First-principles data

Task: estimate the DFT-PBEsol result for Sr₃NiO (Pm3̄m, cubic).
Answer: Poisson's ratio (Hill average) 0.265, longitudinal speed of sound in a polycrystal 4.203 km/s, transverse speed of sound in a polycrystal 2.377 km/s and elastic Debye temperature 269.3 K

Task: estimate the DFT-PBEsol result for FeSi-type ruthenium monosilicide (P2₁3, cubic) (-0.75% biaxial strain in the (111) plane).
Answer: energy relative to the unstrained cell 2.170 meV/atom and mean in-plane stress, positive in tension -3.636 GPa

Q: What does DFT-r2SCAN give for CuGa₂PSe₂ (I4̄m2, tetragonal) (on the lattice of CuGa2AsSe2)?
A: The computed band gap is 0.35 eV.

Q: What does vdW-DF2 give for Ir2PtNi (I-4m2)?
A: The mean Fermi velocity is 3.371 10⁵ m/s.

Q: What does r²SCAN+D3(BJ) give for coronene (C₂₄H₁₂) (at 1 GPa)?
A: The lattice constant a is 9.727 Å, the lattice constant c is 15.39 Å, the density is 1.563 g/cm³, the mean distance to the nearest neighbour is 1.193 Å, the shortest distance from C to its first shell of neighbours is 1.080 Å and the longest distance from C to its first shell of neighbours is 1.418 Å.
Experimentally, C24H12 (P21/c) has a = 10.049, c = 16.094 Å (on the paper's own axes).

Task: estimate the DFT-PBEsol result for ordered Cd₀.₅Zn₀.₅Se (P3m1, trigonal) (remark: without LO-TO splitting).
Answer: highest zone-center phonon 210 cm-1

Task: estimate the DFT-PBEsol result for NaTl₂TaSe₄ (I4̄2m, tetragonal).
Answer: elastic constant C33 40.30 GPa, elastic constant C44 3.12 GPa, Poisson's ratio (Hill average) 0.367, longitudinal speed of sound in a polycrystal 2.234 km/s, transverse speed of sound in a polycrystal 1.024 km/s and elastic Debye temperature 113.1 K

Q: What does DFT-HSE06 give for rubidium lithium molybdate (P31c, trigonal) (+0.5% biaxial strain in the (0001) plane) (remark: doubtful)?
A: The hole mass (harmonic mean over directions) is 3.800 m_e.

Q: What does r²SCAN+D3(BJ) give for SrBi2S4 (R3m) (R3m order with 20% unlike pairs)?
A: The energy relative to the R-3m order with 40% unlike pairs is 198.9 meV/atom.

Q: What does DFT-r2SCAN give for ErNiSb (F4̄3m, cubic) (on the lattice of ErNiBi)?
A: The density of states within about 0.2 eV of the Fermi level is 2.159 states/eV per atom, the mean Fermi velocity is 0.193 10⁵ m/s, the spin polarisation near the Fermi level is -98.65 %, the shear modulus (Hill average) is 51.65 GPa, the Young's modulus (Hill average) is 125.3 GPa and the elastic constant C11 is 159.5 GPa.

Q: What does optB88-vdW give for GaAlAs2 (R3m)?
A: The hole mass (harmonic mean over directions) is 0.156 m_e.

Q: What does DFT-r2SCAN give for B6Sb (R-3m)?
A: The volume is 10.4 Å³/atom.

Task: estimate the DFT-HSE06 result for Y₄Po₃Te (Pm3̄m, cubic).
Answer: computed band gap 0.00 eV

Task: estimate the GLLB-SC result for KCdCO₃F (P6̄m2, hexagonal) (at 6 GPa) (remark: doubtful).
Answer: hole mass (harmonic mean over directions) 1.986 m_e

Task: estimate the PET-OMat-S (machine-learned potential) result for Nb₆MnMg (Pm3̄, cubic) (remark: without LO-TO splitting).
Answer: highest zone-center phonon 321 cm-1

Q: What does DFT-PBEsol give for CoPtCu6 (P-6m2)?
A: The bulk modulus is 186 GPa.